| Formula | Space group | Case | Method | Remark | Formation energy from the elements [eV per atom] | expt. |
|---|---|---|---|---|---|---|
| Mn2NiAu3 | Cmmm | - | PET-OMat-S (machine-learned potential) | - | -0.06 | - |
| CdF6Hf | P4/mmm | - | GGA-PBEsol | - | -2.92 | - |
| Au4PtY | F-43m | - | r2SCAN-L | - | -0.41 | - |
| Br2NiO2Sr2 | I4/mmm | FM state | r2SCAN+D3(BJ) | doubtful: it includes the strain energy of another functional's geometry | -2.33 | - |
| AlV2 | Fmmm | - | PET-OMat-S (machine-learned potential) | - | -0.14 | - |
| Sr2MgSn3 | Cm | - | r2SCAN+SOC | - | -0.56 | - |
| Ba2BiN4V | P4mm | - | MS2 | doubtful: it includes the strain energy of another functional's geometry | -0.39 | - |
| Fe7Ni2 | P-3m1 | - | DFT-LDA | doubtful: it includes the strain energy of another functional's geometry | 0.09 | - |
| LaMnO3 | C2/m | - | r2SCAN meta-GGA | not the ground state | -2.98 | LaMnO3 (Pnma): formation enthalpy = -1425 kJ/mol, or -2.954 eV/atom (298.15 K, experimental standard enthalpy) |
| cubic P2Si | - | - | r2SCAN meta-GGA | - | -0.14 | - |
| CoGe4Pt3 | Pm | - | DFT-LDA | doubtful: it includes the strain energy of another functional's geometry | -0.48 | - |
| PdMn2B | Cmcm | - | GGA-PBEsol | not the ground state | -0.15 | - |
| Al6IrNb4Rh | P-3m1 | - | PET-OMAD-S (machine-learned potential) | - | -0.60 | - |
| As4CSi2 | Aea2 | - | r2SCAN+D4 | doubtful: it includes the strain energy of another functional's geometry | 0.48 | - |
| ReS4Se4W3 | Imm2 | - | MS0 | doubtful: it includes the strain energy of another functional's geometry | -0.50 | - |
| Ge3PbSe2Sn4Te6 | Pm | - | r2SCAN meta-GGA | doubtful: it includes the strain energy of another functional's geometry | -0.22 | - |
| C2SeSn4Te | P-6m2 | - | SCAN | doubtful: it includes the strain energy of another functional's geometry | 0.68 | - |
| Fe4Ni3 | I4/mmm | - | mBEEF | doubtful: it includes the strain energy of another functional's geometry | -0.03 | - |
| Ag2AsBiSe4 | Imma | - | HSE06 hybrid DFT | doubtful: it includes the strain energy of another functional's geometry | -0.17 | - |
| SnCN2 | R-3m | - | PET-OMAD-S (machine-learned potential) | - | 0.18 | - |
| Mg2O4Si | Cmc21 | - | SevenNet-0 (machine-learned potential) | - | -2.64 | Mg2O4Si (olivine, Pnma): formation enthalpy = -508.2 kcal/mol (298 K) |
| LiNbRhIn | F-43m | - | MS0 | - | -0.48 | - |
| C2Ge2TaTi3 | Pmm2 | - | GGA-PBEsol | - | -0.38 | - |
| Se6TaTiZr | P3m1 | - | DFT-LDA | - | -1.09 | - |